Calculated properties

| Compound | Space group | Case | Theory | Remark | Result | measured |
|---|---|---|---|---|---|---|
| ordered Sb2S0.5Se0.5Te2 | - | freestanding sheet, uniaxially strained by +2% along a shortest lattice vector | r2SCAN | - | computed band-gap energy 0.91 eV | - |
| CsPbBr3 | P4/mbm | +2.4% biaxial strain in the (001) plane, other dimensions held | PBEsol | - | electron effective mass m* 0.22 mₑ | - |
| LuNiZn4 | F-43m | - | HISS | - | mean atomic volume 15.5 Å3/atom | - |
| orthorhombic SrIrIn | No. 62 | - | HSEsol+SOC | - | computed band-gap energy 0.00 eV | - |
| hexagonal MnCrP2 | No. 194 | - | HSE06 | - | computed band-gap energy 0.00 eV | - |
| CrCo2 | Cm | at 4 GPa | PBEsol+DMFT | - | largest long-lived d-shell local moment in the paramagnetic state 0.292 μ_B; highest instantaneous on-site magnetic moment of the d electrons 2.026 μ_B; effective mass enhancement 1.504 | - |
| cubic Rb2CaHgF6 | No. 225 | - | PET-MAD-S 1.6 (machine-learned potential) | - | mean atomic volume 18.1 Å3/atom | - |
| triclinic C26H26S2 | No. 2 | at a pressure of 3 GPa | HSE06+D3(BJ) | doubtful: the cell isn't fully relaxed | mean atomic volume 7.8 Å3/atom | C26H26S2 (P-1) at ambient pressure: volume 9.44 Å³/atom (120 K, diffraction) |
| γ-PbGe4O9 | - | uniaxial strain ∥ [100]: +1.2% | OFR2 | doubtful | reciprocal of the direction-averaged inverse hole effective mass 3.025 mₑ | - |
| orthorhombic Fe2OTeCl2 | No. 59 | at a pressure of 1 GPa | HSE06 | - | magnetization M 1.30 μB per atom | - |
| Cd3ZnS3Te | Amm2 | - | r2SCAN | - | E_form -0.55 eV per atom | - |
| NbWMo2 | Fm-3m | - | MACE-MPA-0 (machine-learned potential) | - | B0 317 GPa | - |
| tetragonal WAlO4 | No. 88 | - | vdW-DF2 | doubtful: it includes the strain energy of another functional's geometry | relative energy vs. C2/m ordering 114.2 meV atom⁻¹ | - |
| triclinic ordered Ag2ZnSn0.5Si0.5O4 | No. 1 | - | MACE-MPA-0 (machine-learned potential) | - | E_form -1.28 eV per atom | - |
| triclinic ZrSeTe | No. 1 | - | MS2 | - | electronic DOS in a window of about ±0.4 eV centered on the Fermi energy 0.186 states/eV per atom | - |
| LaAlP2O6 | R-3m | at 10 GPa | r²SCAN+D4 | doubtful | reciprocal of the direction-averaged inverse hole effective mass 2.796 mₑ | - |